Computed values

formula  space group  system  measured  theory  remark  result
CrTe2  -  sheet, +1.6% uniaxial strain along a shortest lattice vector, other dimensions held  -  PBEsol  -  DOS near E$_{F}$ (about ±0.2 eV) 0.630 states/eV per atom; spin polarisation near the Fermi level 70.62 %; maximum site-projected spin moment 2.470 μ_B; energy difference ΔE with respect to the unstrained lattice 1.043 meV/atom; uniaxial stress (tension positive) 0.754 N/m
fcc Ir  -  -  shear modulus 210 GPa (fcc, 298 K, annealed), Young's modulus 524 GPa (fcc), C11 580 GPa (single crystal, 300 K), C12 242 GPa (single crystal, 300 K)  PBE  -  DOS near E$_{F}$ (about ±0.2 eV) 0.947 states/eV per atom; average Fermi velocity 7.732 10⁵ m/s; Hill-averaged shear modulus G$_{H}$ 232.1 GPa; E$_{Hill}$ 573.4 GPa; elastic stiffness constant C$_{11}$ 607.6 GPa; elastic stiffness constant C$_{12}$ 238.2 GPa
B2 NiZn  -  uniaxial [001] strain of -3.6%, laterally clamped  -  PBE  -  DOS near E$_{F}$ (about ±0.2 eV) 0.535 states/eV per atom; average Fermi velocity 5.109 10⁵ m/s
Ba2SrIrO6  Fm-3m  -  -  PBE  not the ground state  DOS near E$_{F}$ (about ±0.2 eV) 0.187 states/eV per atom; spin polarisation near the Fermi level 27.03 %; maximum site-projected spin moment 1.515 μ_B
rhombohedral Zr$_{5}$Al$_{2}$C$_{3}$  R$\bar{3}$m  -  -  r2SCAN  -  DOS near E$_{F}$ (about ±0.2 eV) 0.271 states/eV per atom
NbWS4  Cm  +0.8% uniaxial strain along [001]  -  PBE+D3(BJ)  -  DOS near E$_{F}$ (about ±0.2 eV) 0.448 states/eV per atom; energy difference ΔE with respect to the unstrained lattice 0.557 meV/atom; applied uniaxial stress (σ > 0 for tension) 1.591 GPa
trigonal IrCuAl  P3m1  at 9 GPa  -  PBEsol+SOC  -  DOS near E$_{F}$ (about ±0.2 eV) 0.485 states/eV per atom; average Fermi velocity 4.960 10⁵ m/s
CsCl-type LuAu  -  +2% (001) biaxial strain  -  r2SCAN  doubtful: the k-mesh, or the interpolation on it, may be too coarse  DOS near E$_{F}$ (about ±0.2 eV) 0.470 states/eV per atom
cubic MgLi  Pm$\bar{3}$m  in the MgAg lattice  -  PBEsol  -  DOS near E$_{F}$ (about ±0.2 eV) 0.393 states/eV per atom; average Fermi velocity 9.272 10⁵ m/s
HfWCSi  R3m  -3% biaxial strain in the (0001) plane, other dimensions held  -  LDA  -  DOS near E$_{F}$ (about ±0.2 eV) 0.503 states/eV per atom; average Fermi velocity 4.078 10⁵ m/s
Nb4AsP3  C2  +1.6% biaxial strain in the (001) plane  -  PBEsol  -  DOS near E$_{F}$ (about ±0.2 eV) 0.133 states/eV per atom; energy difference ΔE with respect to the unstrained lattice 10.51 meV/atom; mean in-plane normal stress in the tension-positive convention 6.630 GPa
orthorhombic AgCuNiSn  Pmm2  -  -  vdW-DF-C09  -  DOS near E$_{F}$ (about ±0.2 eV) 0.447 states/eV per atom
cubic ZrN  -  at 5 GPa  ZrN (Fm-3m): plasma energy 8.08 eV (film, Drude-Lorentz fit to a published dielectric function)  PBE  -  DOS near E$_{F}$ (about ±0.2 eV) 0.334 states/eV per atom; average Fermi velocity 10.16 10⁵ m/s; unscreened plasma energy averaged over polarisation directions 8.812 eV; direction-averaged ρλ 6.670 10⁻¹⁶ Ω m²
Ti2SiGe  C2/m  -3.6% biaxial strain in the (010) plane, other dimensions held  -  PBE  -  DOS near E$_{F}$ (about ±0.2 eV) 0.482 states/eV per atom; energy difference ΔE with respect to the unstrained lattice 38.17 meV/atom; mean in-plane normal stress in the tension-positive convention -11.99 GPa
rhombohedral LiAg  R$\bar{3}$m  -  -  PW91+SOC  -  DOS near E$_{F}$ (about ±0.2 eV) 0.332 states/eV per atom; average Fermi velocity 10.12 10⁵ m/s
tetragonal Mn$_{2}$As  P4/nmm  opposite spins on successive (110) layers  Mn2As (Cu2Sb (C38) type, P4/nmm): ordered moment 3.7 μB (for Mn, 298 K, A site, neutron diffraction)  PBE+rVV10L  -  DOS near E$_{F}$ (about ±0.2 eV) 0.657 states/eV per atom; spin polarisation near the Fermi level 32.51 %; maximum site-projected spin moment 3.037 μ_B